DFT results

Task: estimate the DFT (PBEsol) result for monoclinic AgPt₂Ni₃ [Cm] (in the Ru₃Pt₂Ag lattice).
Answer: mean density of states in a window of roughly ±0.2 eV centred on EF 1.597 states/eV per atom, spin polarization around the Fermi energy -70.86 % and maximum local spin moment 0.771 Bohr magnetons

Q: What does vdW-DF give for orthorhombic Ta₆Te₃S [Amm2] (under 6 GPa)?
A: The mean density of states in a window of roughly ±0.2 eV centred on EF is 0.604 states/eV per atom.

Q: What does OFR2 give for monoclinic Co₂Sc₂Mg₃ [C2/m] (-2.4% [001] uniaxial strain, lateral dimensions fixed)?
A: The mean density of states in a window of roughly ±0.2 eV centred on EF is 0.630 states/eV per atom.

Task: estimate the BLYP result for cubic AlCo₂Ta [Fm3̄m] (+0.5% (001) biaxial strain).
Answer: mean density of states in a window of roughly ±0.2 eV centred on EF 0.378 states/eV per atom, avg. Fermi velocity vF 3.071 10⁵ m/s, spin polarization around the Fermi energy 28.92 % and maximum local spin moment 0.995 Bohr magnetons
Experimentally, unstrained AlCo2Ta (Fm-3m) has an ordered moment of 0.75 μB (for Co).

Task: estimate the v2-sregTM result for trigonal Mo₂Zr₄C₃ [P3m1].
Answer: mean density of states in a window of roughly ±0.2 eV centred on EF 1.005 states/eV per atom

Q: What does DFT-LDA give for Ca8Co [Fm-3m] (+1.5% uniaxial strain along [110]) (remark: doubtful)?
A: The mean density of states in a window of roughly ±0.2 eV centred on EF is 0.814 states/eV per atom.

Q: What does HSE06 hybrid DFT give for Zr4GaSi [I422] (at 3 GPa)?
A: The mean density of states in a window of roughly ±0.2 eV centred on EF is 0.583 states/eV per atom.

Q: What does WC give for Sc4NiPt2Pd [R-3m]?
A: The mean density of states in a window of roughly ±0.2 eV centred on EF is 0.671 states/eV per atom.

Task: estimate the HSE06 hybrid DFT result for tetragonal ZnPt₅ [P4/mmm].
Answer: mean density of states in a window of roughly ±0.2 eV centred on EF 0.838 states/eV per atom, elastic constant C11 365.5 GPa, elastic constant C12 134.7 GPa, elastic constant C13 228.2 GPa, elastic constant C33 275.0 GPa and elastic constant C44 75.31 GPa

Q: What does r2SCAN meta-GGA give for tetragonal BiGa [I4/m] (under 3 GPa) (remark: doubtful)?
A: The mean density of states in a window of roughly ±0.2 eV centred on EF is 0.445 states/eV per atom.

Q: What does r2SCAN meta-GGA give for orthorhombic Ni₃PdPtCr₅ [Amm2] (remark: doubtful)?
A: The mean density of states in a window of roughly ±0.2 eV centred on EF is 0.879 states/eV per atom, the spin polarization around the Fermi energy is 10.64 % and the maximum local spin moment is 3.132 Bohr magnetons.

Task: estimate the r2SCAN meta-GGA result for Pt3Ni [P4/mmm] (-0.8% uniaxial strain along [001]).
Answer: mean density of states in a window of roughly ±0.2 eV centred on EF 0.807 states/eV per atom, avg. Fermi velocity vF 4.891 10⁵ m/s, spin polarization around the Fermi energy -25.47 %, maximum local spin moment 1.055 Bohr magnetons, strain energy 0.528 meV per atom and tension-positive uniaxial stress -1.460 GPa